{"formula": "Mo2ReNbSe8", "sg": "No. 44", "xc": "optB88-vdW", "formation energy [eV per atom]": -0.7}
{"formula": "AlLiO2", "sg": "No. 65", "xc": "DFT (PBE)", "formation energy [eV per atom]": -2.7, "measured": "AlLiO2 (P41212): formation enthalpy = -1190 kJ/mol (298 K, Kubaschewski's thermochemical tables)"}
{"formula": "ordered Ge0.4Si0.6", "sg": "No. 12", "xc": "PET-OMat-S (machine-learned potential)", "formation energy [eV per atom]": 0.0}
{"formula": "MoTaS2Se2", "sg": "No. 156", "xc": "SevenNet-l3i5 (machine-learned potential)", "remark": "doubtful: it includes the strain energy of another functional's geometry", "formation energy [eV per atom]": -0.8}
{"formula": "BaSrHfZrO6", "sg": "Pmmm", "xc": "DFT (PBE)", "formation energy [eV per atom]": -3.3}
{"formula": "TaScSr2O6", "sg": "No. 25", "xc": "DFT (PBE)", "formation energy [eV per atom]": -3.1}
{"formula": "6H-SiC", "case": "initial space group P63mc", "xc": "DFT (r2SCAN)", "formation energy [eV per atom]": -0.4, "measured": "formation enthalpy = -65.2 kJ/mol, or -0.338 eV/atom (6H, 298 K)"}
{"formula": "Pb2HfTiO6", "sg": "Pmm2", "xc": "DFT (PBEsol)", "formation energy [eV per atom]": -2.5}
{"formula": "Ni2PtCoSi4", "sg": "No. 6", "xc": "DFT (PBEsol)", "formation energy [eV per atom]": -0.7}
{"formula": "HfZrGe2O8", "sg": "Cmm2", "xc": "MACE-MPA-0+D3(BJ) (machine-learned potential)", "formation energy [eV per atom]": -2.7}
{"formula": "MgSiO3", "sg": "No. 161", "xc": "WC", "remark": "doubtful: it includes the strain energy of another functional's geometry", "formation energy [eV per atom]": -2.7, "measured": "MgSiO3 (I): formation enthalpy = -1548.9 kJ/mol (298.15 K, HF solution calorimetry)"}
{"formula": "GaAuPtLi", "sg": "No. 216", "xc": "PET-OMAD-S (machine-learned potential)", "formation energy [eV per atom]": -0.5}